Simulation summary

MnGa4 (space group Im-3m), +1.5% shear strain between [110] and [001]; r2SCAN+rVV10 (remark: not the ground state); density of states within about 0.2 eV of the Fermi level 0.279 states/eV per atom; spin polarisation near the Fermi level 67.13 %; largest spin moment on one atom 1.124 μB; energy relative to the unstrained cell 0.877 meV/atom; shear stress 1.110 GPa [lab value: unstrained MnGa4 (cubic PtHg4 type, Im-3m): ordered moment = 0.8 μB (for Mn, 1.5 K, neutron powder diffraction)]
Sc3Sb2Se (space group Immm); PET-OMAD-S (machine-learned potential) (remark: without LO-TO splitting); top optical phonon 250 cm⁻¹
SrHF (space group P4/nmm); r2SCAN; calculated band gap 3.26 eV
Zn2PtO4 (space group Imma), Imma order with 46% unlike pairs; SevenNet-0 (machine-learned potential); energy of formation -0.83 eV per atom
Cd3STe2 (space group Imm2); r2SCAN+rVV10; calculated band gap 0.97 eV
La3Al15Zr5O37 (space group Cc), on the lattice of La3Al15Ti5O37; PBEsol (remark: doubtful: the cell isn't fully relaxed); calculated smallest direct gap 3.678 eV
CoCrS2Br2, 2D sheet, -1% uniaxial strain along the shortest lattice vector; PBEsol; lattice constant a 3.375 Å; lattice constant b 9.017 Å; mean distance to the nearest neighbour 2.311 Å; height between the outermost atoms 5.776 Å; shortest distance from S to its first shell of neighbours 2.207 Å; longest distance from S to its first shell of neighbours 2.395 Å
rock-salt NaCl (space group Fm-3m), +0.75% biaxial strain in the (110) plane; LDA; mean electron mass 0.37 electron masses